[DFT (r2SCAN)] Cu2O in Pn-3m, +1.5% biaxial strain in the (111) plane: computed band-gap energy = 0.74 eV [measured: unstrained Cu2O (Pn-3m): band gap = 2.1 eV (direct)]
[HSE06+D3(BJ)] HgS₃Sb in Cmc2₁, #36: mean atomic volume = 22.4 Å3/atom
[DFT (PBEsol)] AsBeCs₂PRb₂ in R3m, #160 (remark: without LO-TO splitting): highest Γ-point phonon frequency = 814 cm⁻¹
[HSE12] AgLaPt₂Zn in F222, #22: mean atomic volume = 20.3 Å3/atom
[hybrid DFT (HSE06)] Cd5SeTe4 in R3m: computed band-gap energy = 1.23 eV [measured: Cd5SeTe4 (alloy, F-43m): band gap = 1.43 eV (photoluminescence)]
[DFT (r2SCAN)] Cd₃F₈Mg in Immm, #71 (remark: without LO-TO splitting): highest Γ-point phonon frequency = 489 cm⁻¹
[DFT (PBEsol)] GaB3P3Sb in Cm: B0 = 123 GPa
[DFT (r2SCAN)] IGZO (InGaZnO₄) in R3m, #160: mean atomic volume = 11.7 Å3/atom
[DFT (PBEsol)] CsCl-type rhodium aluminide: density of states within about 0.4 eV of the Fermi energy = 0.347 states/eV per atom
[DFT (r2SCAN)] Ge₄ScY₃ in Cm, #8: average nearest-neighbor distance around Sc (CN = 7) = 2.987 Å, average nearest-neighbor distance around Y (CN = 7) = 3.005 Å
[hybrid DFT (HSE06)] FeGe₃La in I4mm, #107, -2.25% biaxial strain parallel to (001): computed band-gap energy = 0.00 eV
[DFT (r2SCAN)] Al₃As₃In₂Sb₂ in Imm2, #44: me* = 0.09 m_0
[DFT (r2SCAN)] Ru₃W in Pmm2, #25: electron-phonon mass enhancement parameter λ = 0.702, electron mean free path at 300 K = 5.149 nm
[hybrid DFT (HSE06)] Na₂SbTe₄Y in P2/m, #10, using the Na₂LaSbTe₄ cell parameters: computed minimum direct band gap = 1.579 eV
[DFT (PBEsol)] F₆FeLi in R-3, #148: computed band-gap energy = 1.51 eV
[r2SCAN+D4] La₃NOS₂ in C2/m, #12: computed minimum direct band gap = 2.278 eV
[DFT (PBEsol)] AgAlGa₂La in I-4m2, #119 (remark: without LO-TO splitting): highest Γ-point phonon frequency = 263 cm⁻¹
[evGW@r2SCAN] O₉Sr₃Ti₂Zr in P-3m1, #164, -2.4% biaxial strain parallel to (0001): computed band-gap energy = 4.77 eV
[SOGGA11] chromium dinitride (CrN₂) in P6₃/mmc, #194: softest optical mode frequency at q = 0 (negative if unstable) = 210.1 cm⁻¹
[GW (G₀W₀@HSE06)] Ca2AgO6I in R3, +1.5% uniaxial strain along [1-100]: computed minimum direct band gap = 4.065 eV
[DFT (PBEsol)] NbV3Ni2 in Fmm2: density of states within about 0.2 eV of the Fermi energy = 1.211 states/eV per atom, GH = 73.49 GPa, Young's modulus (Voigt–Reuss–Hill average) = 197.6 GPa, Poisson's ratio from the Hill-averaged bulk and shear moduli = 0.344, longitudinal wave velocity of the polycrystalline aggregate = 6.359 km/s, vt (polycrystal) = 3.098 km/s
[r2SCAN+D3(BJ)-ATM+SOC] Fr4SeS5 in Cm (remark: doubtful): direction-averaged hole mass mh (harmonic mean) = 3.181 m_0
[hybrid DFT (HSE06)] CdS₂SeTeZn₃ in Cm, #8: mean atomic volume = 24.2 Å3/atom
[DFT (PBEsol)] PtZn5 in P2/m: computed band-gap energy = 0.00 eV